Computed values

Within PBEsol+DMFT, Ca2Ni3P4 (P-4m2) is found to have a largest long-lived d-shell local moment in the paramagnetic state of 0.068 μ_B, an instantaneous d-shell moment (maximum over sites) of 0.983 μ_B and a ratio of the quasiparticle effective mass to the band mass of 1.199.
low-cristobalite AlPO4 (C2221) was studied in DFT (PBEsol), where its direction-averaged optical dielectric constant equals 2.206 and its zero-frequency electronic refractive index (directional average) equals 1.485. Experimentally, AlPO4 (P3221) has an electronic permittivity of 2.32 (in the basal plane, optical value quoted from Weber's handbook). Experimentally, AlPO4 (berlinite) has a refractive index of 1.529 (at 589 nm, single tabulated index).
Within SevenNet-0 (machine-learned potential), tetragonal Zn2PdHf (P4/mmm) is found to have a bulk modulus of 144 GPa.
CdHgBe4S6 (P3m1) was studied in MGGAC, where its reciprocal of the direction-averaged inverse hole effective mass equals 0.840 m0.